Compound & Space group & Case & Functional & Remark & Highest zone-center phonon [cm⁻¹] & lab value \\
\hline
AlN₂RuZr₄ & P6̄m2 & - & PET-MAD-S 1.6 (machine-learned potential) & without LO-TO splitting & 476 & - \\
rhombohedral antimony & R3̄m & +0.5% biaxial strain in the (11-20) plane & LDA & without LO-TO splitting & 150 & unstrained Sb (R-3m): highest zone-centre phonon = 150.8 cm⁻¹ (single crystal, 290 K, femtosecond pump-probe reflectivity) \\
Na₂P₂Th & P3̄m1 & +3% uniaxial strain along [0001] & r²SCAN & without LO-TO splitting & 267 & - \\
SiTe₃Tl & C2/m & - & LDA & without LO-TO splitting & 456 & - \\
AgAu₂GeSr & Imm2 & - & PBEsol & without LO-TO splitting & 208 & - \\
GeScSe₃ & Cmc2₁ & +1% biaxial strain in the (010) plane & rVV10 & without LO-TO splitting & 253 & - \\
C₄CaSe₄ & I4₁/amd & - & PBEsol & without LO-TO splitting & 2089 & - \\
InGa3Sb4 & R3m & - & PET-OMat-S (machine-learned potential) & without LO-TO splitting & 206 & - \\
MoS₃SeW & P3m1 & - & rev-vdW-DF2 & without LO-TO splitting & 454 & - \\
AgAl₃ & Pmmm & - & PBEsol & without LO-TO splitting & 297 & - \\
HfZrO₄ (HZO) & Pmn2₁ & - & r²SCAN & without LO-TO splitting & 703 & - \\
B₂CdGeO₆ & R3̄ & - & r²SCAN & without LO-TO splitting & 1233 & - \\
C (carbon) & R3̄m & +1.2% shear strain between [1-100] and [0001] & LDA & doubtful: the k-mesh, or the interpolation on it, may be too coarse; without LO-TO splitting & 1608 & unstrained C (diamond, Fd-3m): highest zone-centre phonon = 1332 cm⁻¹ (single crystal, Raman) \\
AlGaN₂ & Pmmn & at 8 GPa & PBEsol & without LO-TO splitting & 702 & - \\
AuNiSn & I4/mmm & +1.5% uniaxial strain along [100] & SevenNet-0 (machine-learned potential) & without LO-TO splitting & 182 & - \\
RbTe₃V & C222₁ & - & r²SCAN & without LO-TO splitting & 301 & - \\